Q: What does MACE-MPA-0 (machine-learned potential) give for a Heusler VMn2Al(110) slab (t_film = 10.1 Å)?
A: The surface formation energy is 2.3 J m-2.

Task: estimate the r2SCAN+rVV10 result for Sb substituting for Si (next to 2 Ge, 1 Ir and 5 Ni) in IrNi3GeSi3 in Pm (8.33% Sb).
Answer: density of states within about 0.4 eV of the Fermi energy 0.278 states/eV per atom

Q: What does HSE06@PBE give for the (001) surface of tetragonal BaO2 in I4/mmm (6.8 Å film)?
A: The ionization potential (IP) is 5.7 eV.

Q: What does r2SCAN give for the (100) surface of MoGeSi in I4mm (11.5 Å film)?
A: The density of states within about 0.2 eV of the Fermi energy is 0.546 states/eV per atom.

Task: estimate the LDA result for the (100) surface of TiO2(B) in C2/m (17.3 Å film).
Answer: electron affinity 5.0 eV
When TiO2 (phase not stated) is measured, the electron affinity is 4.1 eV (from conduction band minimum versus vacuum).

Task: estimate the HSE06@PBE result for a two-dimensional crystal of WTeS in C2/m (1-layer-thick film).
Answer: calculated E_g 1.8 eV

Task: estimate the MACE-MPA-0+D3(BJ) (machine-learned potential) result for Zn2ScGa3O8 in R-3m.
Answer: v_t (polycrystal) 3.557 km s⁻¹ and θ_D from the mean sound velocity 533.4 K

Task: estimate the r2SCAN+rVV10 result for a two-dimensional crystal of TiSSe in R3m (1-layer-thick film).
Answer: calculated E_g^dir 1.152 eV

Q: What does r2SCAN give for MnFe2Ni3 in Pmmm?
A: The magnetic moment per atom is 1.8 μB/atom.

Q: What does LAK give for SnSSe in Imma?
A: The calculated E_g^dir is 0.979 eV.

Q: What does r2SCAN give for neutral O in an interstitial position (O_i) in ordered Ti0.5Zr0.5N in P4/mmm (32 atoms per supercell, pure elements as reference)?
A: The formation energy E_f is -0.4 eV.

Task: estimate the RPBE result for the (001) surface of pyrite-type PtP2 in Pa-3 (11.4 Å film) (remark: doubtful: it includes the strain energy of another functional's geometry).
Answer: surface formation energy 1.3 J m-2

Q: What does r2SCAN give for In replacing Pb (In_Pb) in Sn2PbSi5 in Cm (1 out of 4)?
A: The density of states within about 0.4 eV of the Fermi energy is 0.124 states/eV per atom.

Task: estimate the PBE0 result for a neutral Ni antisite on the Si site (Ni_Si) (site 2 of 2) in NiSi3P4 in I-42m (supercell size: 32 atoms).
Answer: calculated energy of the lowest unoccupied state relative to the highest occupied state 0.000 eV, net magnetic moment of the simulation cell (spin only) 2 Bohr magnetons and maximum local spin moment 0.720 Bohr magnetons

Q: What does PBE give for an YScAlN3(11-20) slab in P3m1 (t_film = 7.9 Å)?
A: The electron affinity is 2.4 eV.

Q: What does revPBE+D3(BJ) give for Li2CuGe in F-43m?
A: The density of states within about 0.2 eV of the Fermi energy is 0.266 states/eV per atom and the average band velocity magnitude at E_F is 9.172 10⁵ m/s.

Task: estimate the r2SCAN result for a WIrO4(001) slab in P21/c (t_film = 5.2 Å).
Answer: density of states within about 0.2 eV of the Fermi energy 0.562 states/eV per atom

Task: estimate the LDA result for a sheet of 1T-PtSe2 in P-3m1 (3 layers) (remark: doubtful).
Answer: density of states within about 0.2 eV of the Fermi energy 0.192 states/eV per atom

Task: estimate the PBEsol result for MnSiSb2 in P3m1.
Answer: unit-cell parameter a 4.028 Å, cell length c 7.531 Å, mass per unit volume 5.123 g/cm3, mean nearest-neighbour distance 2.593 Å and minimum distance between any two atoms 2.587 Å

Task: estimate the HSE06@PBE result for the (010) surface of Cd2SnO4 in Pbam (9.9 Å film).
Answer: ionization potential (IP) 7.2 eV

Task: estimate the PET-OMat-S (machine-learned potential) result for CoPd3Ni2 in C2/m (remark: without LO-TO splitting).
Answer: highest optical phonon frequency at Γ 249 cm⁻¹

Q: What does PBEsol give for the (11-20) surface of Pb2STe in R-3m (4.4 Å film)?
A: The surface formation energy is 0.3 J m-2.

Task: estimate the AM05 result for PtTe2 (platinum ditelluride) in P-3m1.
Answer: formation enthalpy -0.3 eV atom⁻¹
Experimentally, it has a formation enthalpy of -81 kJ/mol (powder, 298.15 K, calorimetry).

Task: estimate the PBEsol result for an ordered Zr0.5Ti0.5Si(010) slab in Pmc21 (t_film = 15.4 Å).
Answer: work function Φ 3.8 eV